cubic Laves phase Pd2Sr in Fd-3m, cubic, (311) face
functional: r2SCAN meta-GGA
WF: 3.16 eV

In2Ba3 in C2/c, monoclinic
functional: r2SCAN+rVV10
volume: 41.0 Å3/atom

MgHg3S4 in I-42m
functional: r2SCAN+rVV10
density: 6.33 g/cm³
E_hull (compound itself excluded from the hull): 53 meV/atom
cohesive energy (E_coh): 2.60 eV atom⁻¹

Sc5Li3S8 in R-3m, rhombohedral
functional: r2SCAN+rVV10
density: 2.99 g/cm³
E_hull (compound itself excluded from the hull): -5 meV/atom
cohesive energy (E_coh): 5.25 eV atom⁻¹
density of states at the Fermi energy: 0.25 per eV per atom

Ag3SF in R3
functional: evGW0 from r2SCAN
evGW0 direct band gap: 1.92 eV

GaMn2C MAX phase in P63/mmc, hexagonal, (10-10) face
functional: r2SCAN meta-GGA
energy of oxygen adsorption with the regularized-restored SCAN (r²SCAN) functional: -0.56 eV
energy of nitrogen adsorption with the regularized-restored SCAN (r²SCAN) functional: 0.33 eV
difference in adsorption energies (N minus O) at the r²SCAN level: 0.893 eV

CdHg2Te2S in Cmc21, orthorhombic, interstitial fluorine atom (F_i)
functional: the study of a defect (r2SCAN+rVV10, against HSE06's band edges)
ΔEf of the defect at midgap under optimal growth conditions for its formation: 1.07 eV
energy to form the interstitial from its elemental reservoir at a mid-gap Fermi level: -2.02 eV

Nb6GeSb in Pm-3
functional: r2SCAN meta-GGA
enthalpy of formation: -0.33 eV atom⁻¹

Nb6InTe8 in P-6, hexagonal
functional: r2SCAN meta-GGA
enthalpy of formation: -0.51 eV atom⁻¹

AlMoB MAB phase
functional: r2SCAN meta-GGA
enthalpy of formation: -0.49 eV atom⁻¹
measured: formation enthalpy -132 kJ/mol (layered orthorhombic AlMoB, ceramic, 298 K, thermal analysis and calorimetry with literature data for MoB and Al)

Ga2CdO4 spinel, (100) face
functional: G₀W₀@r2SCAN, with the vacuum from r2SCAN
EA (G0W0, most stable surface): 4.39 eV
G0W0 ionization potential of the most stable surface: 8.20 eV

AlMn6Ge in P4/mmm, tetragonal
functional: r2SCAN meta-GGA
formation energy E_f of the most favorable swap defect between two different elements: 0.24 eV

AuHoTeS in P3m1, trigonal
functional: r2SCAN+rVV10
density: 8.21 g/cm³
E_hull (compound itself excluded from the hull): 234 meV/atom

AlZn2Ti5 in P4/mmm, tetragonal, (001) face
functional: r2SCAN meta-GGA
surface energy per unit area: 1.80 J m⁻²

Al2ScB6 in P6/mmm, hexagonal, (10-11) face
functional: r2SCAN meta-GGA
surface energy per unit area: 1.80 J m⁻²

211 MAX phase AlNb2C, (10-10) face
functional: RPBE
N adsorption energy (RPBE): -1.48 eV